DFT results

- Hf4Fe3Co in Pmmm, no. 47: DFT-PBEsol net spin moment 0.12 μ_B/atom
- Pt2In in P6_3/mmc, no. 194, at p = 15 GPa: PET-OMat-S (machine-learned potential) atomic volume 16.1 Å3/atom
- C2H9N4O4As in Cc, no. 9: r2SCAN+D3(BJ) minimum optical phonon frequency ω_min at the Γ point (imaginary modes negative) 34.05 cm⁻¹
- Y3NbO7 in Cmcm, +2.4% biaxial strain in the (001) plane: DFT-r2SCAN atomic volume 13.5 Å3/atom
- GaAl4N5 in I4/m, no. 87, under uniaxial strain of -4.5% in the [100] direction: DFT-r2SCAN hole effective mass mh* harmonically averaged over directions 0.584 m0, ΔE vs. the undeformed cell 25.42 meV per atom, longitudinal stress in uniaxial tension (+) or compression (−) -22.52 GPa
- PrNiSi in P4/nmm: PBEsol+DMFT max. long-lived d moment (PM state) 0.075 μB, largest instantaneous d-shell magnetic moment 1.000 μB, mass enhancement factor 1.133
- SbF3 in P6_3/mmc, no. 194: DFT-HSE06 (remark: doubtful: two programs disagree under PBEsol) 193 nm refractive index 2.128 [experiment: SbF3 (Ama2): refractive index = 1.587 (powder, at 589 nm, least principal value, grain immersion in white light)]
- RaAgSCl in P4/nmm, no. 129: DFT-PBEsol atomic volume 25.4 Å3/atom